When trirutile VTa2O6 is calculated with PBEsol+SOC (remark: not the ground state), the maximum atom-resolved spin moment is 2.303 μB and the largest absolute orbital contribution to an atom's magnetic moment is 0.055 μB.

When CrLiRb2Br6 (P-3m1) is calculated with LDA, the maximum atom-resolved spin moment is 2.884 μB.

We ran r2SCAN+rVV10 on Ni2SrTeO6 (R3) and found that its maximum atom-resolved spin moment is 1.625 μB.

We ran HISS on VZrHfS6 (P312) (remark: doubtful: the cells may be in different spin or electronic states, so their differences needn't come from the stated change) and found that its maximum atom-resolved spin moment is 1.732 μB.

When MnSc2S4 (C2/m) is calculated with PBEsol, the maximum atom-resolved spin moment is 4.045 μB. Experimentally, MnSc2S4 (cubic spinel, Fd-3m) has an ordered moment of 5.27 μB (single crystal, for Mn, 1.38 K, single-crystal neutron diffraction refinement).

When AlMnScS4 (Imma) is calculated with r2SCAN, the maximum atom-resolved spin moment is 4.442 μB.

We ran HISS on a (001)-oriented surface of GdS2 (P2_1/c) (11.6 Å thick layer) and found that its maximum atom-resolved spin moment is 7.011 μB.

We ran TASK on a (11-20)-oriented surface of VBaF6 (R-3) (7.4 Å thick layer) and found that its maximum atom-resolved spin moment is 1.032 μB.

When a (110)-oriented surface of FeNaCs2Cl6 double perovskite (Fm-3m) (14.5 Å thick layer) is calculated with r2SCAN, the maximum atom-resolved spin moment is 4.065 μB.

When a Bi-for-Sr substitution (8-fold site) in Sr2GeO4 (P2_1/c) (1 of 8 replaced) is calculated with PBEsol+D3(BJ) (remark: doubtful: differences from other cells or methods may come from unequal k-meshes, smearings or other settings), the maximum atom-resolved spin moment is 0.523 μB.

When a neutral H vacancy in HCoO2 (R-3m) (64 atoms per supercell) is calculated with r2SCAN+rVV10 (remark: doubtful: the cell's symmetry or starting geometry may have kept it from a lower structure), the maximum atom-resolved spin moment is 0.158 μB.

We ran r2SCAN on a (001)-oriented surface of FeCa3N3 (Cmcm) (9.9 Å thick layer) and found that its maximum atom-resolved spin moment is 2.314 μB.

We ran r2SCAN on FeCd4OSe4 (I-4) and found that its maximum atom-resolved spin moment is 3.438 μB.

We ran r2SCAN+SOC on the (100) surface of Gd2CuO4 (I4/mmm) (3.9 Å film) and found that its maximum atom-resolved spin moment is 6.726 μB and its largest absolute orbital contribution to an atom's magnetic moment is 0.021 μB.

We ran r2SCAN+rVV10 on Rb2IrO2F4 (C2/m) and found that its maximum atom-resolved spin moment is 0.358 μB.

We ran r2SCAN on FeBiO3 (R-3c) and found that its maximum atom-resolved spin moment is 4.148 μB. When FeBiO3 (R3c) is measured, the ordered moment is 3.75 μB (for Fe).

We ran PBEsol+SOC on SrRuCoO6 (P312) and found that its maximum atom-resolved spin moment is 0.619 μB and its largest absolute orbital contribution to an atom's magnetic moment is 0.052 μB.

We ran r2SCAN on KCrC4H4O10 (C2/m) and found that its maximum atom-resolved spin moment is 2.562 μB.

We ran PBEsol on Co substituting for Ca in cubic CaSiO3 perovskite (Pm-3m) (12.5% Co) (remark: doubtful: the cell's symmetry or starting geometry may have kept it from a lower structure) and found that its maximum atom-resolved spin moment is 2.624 μB.

We ran PBEsol+SOC on PuNa3O4 (Fmmm) (remark: doubtful: the moment doesn't fit the electron count, so bands are partly filled on this k-mesh) and found that its maximum atom-resolved spin moment is 2.910 μB and its largest absolute orbital contribution to an atom's magnetic moment is 1.834 μB.

When a (100)-oriented surface of Fe2Sr2OSe2F2 (I4/mmm) (6.0 Å thick layer) is calculated with HSE06, the maximum atom-resolved spin moment is 3.351 μB.

When a Zr-for-Ba substitution (6-fold site) in palmierite-type V2Ba3O8 (x_Zr = 16.7%) is calculated with vdW-DF2 (remark: doubtful: the cells may differ in a second way, such as a distortion that only some of them made, so their differences needn't come from the stated change), the maximum atom-resolved spin moment is 1.762 μB.

We ran HSE06 on a (100)-oriented surface of Zn2MnN3 (Cmc2_1) (4.7 Å thick layer) (remark: not the ground state) and found that its maximum atom-resolved spin moment is 1.931 μB.

When MnLiCs2H6 (P-3) is calculated with PBEsol+SOC, the maximum atom-resolved spin moment is 2.053 μB and the largest absolute orbital contribution to an atom's magnetic moment is 0.016 μB.

We ran r2SCAN+D3(BJ) on CsTiTe2 (C2/c) and found that its maximum atom-resolved spin moment is 0.963 μB.

When Ru3ZrBa4O12 (R-3m) is calculated with HISS, the maximum atom-resolved spin moment is 1.428 μB.

When Ir substituting for Nb in Ba2LaNbO6 (C2/m) (1 in 4) is calculated with HISS (remark: doubtful: differences from other cells or methods may come from unequal k-meshes, smearings or other settings), the maximum atom-resolved spin moment is 1.126 μB.

We ran BEEF-vdW on MnCuNaSe2 (Cm) and found that its maximum atom-resolved spin moment is 3.979 μB.

We ran r2SCAN on a neutral In vacancy in ordered In0.25Ga0.75S (R3m) (32 atoms per supercell) and found that its maximum atom-resolved spin moment is 0.276 μB.

When NiFe4CuO8 (C2/m) is calculated with r2SCAN+rVV10 (remark: doubtful), the maximum atom-resolved spin moment is 4.092 μB.

When the (001) surface of CrAg8 (I4/mmm) (4.1 Å film) is calculated with HSE06, the maximum atom-resolved spin moment is 4.394 μB.

We ran r2SCAN+rVV10 on a (010)-oriented surface of Mn3NaO6 (C2/m) (16.9 Å thick layer) and found that its maximum atom-resolved spin moment is 3.356 μB.